Zr2Ni7 (C2/m): theory against experiment

Formation energy
- calculated, DFT-r2SCAN: -0.402 eV/atom
- calculated, PET-OMat-S (machine-learned potential): -0.447 eV/atom
- calculated, MACE-MPA-0 (machine-learned potential): -0.426 eV/atom
- calculated, DFT-PBEsol: -0.458 eV/atom
- calculated, DFT-PBE: -0.441 eV/atom
- experiment: -365.4 kJ/mol, or -0.4208 eV/atom (formation enthalpy, 298 K, direct synthesis calorimetry)
- experiment: -366 kJ/mol, or -0.421 eV per atom (formation enthalpy, by direct synthesis calorimetry)
- experiment: -413.4 kJ/mol, or -0.4761 eV/atom (formation enthalpy, powder, calorimetry)

Volume
- calculated, DFT-r2SCAN: 12.63 Å³/atom
- calculated, DFT-PBEsol: 12.45 Å³/atom
- calculated, EAM (force field): 12.44 Å³/atom
- calculated, DFT-PBE: 13 Å³/atom
- calculated, PET-OMat-S (machine-learned potential): 12.85 Å³/atom
- calculated, MACE-MPA-0 (machine-learned potential): 13.07 Å³/atom
- experiment: 12.76 Å³/atom (diffraction)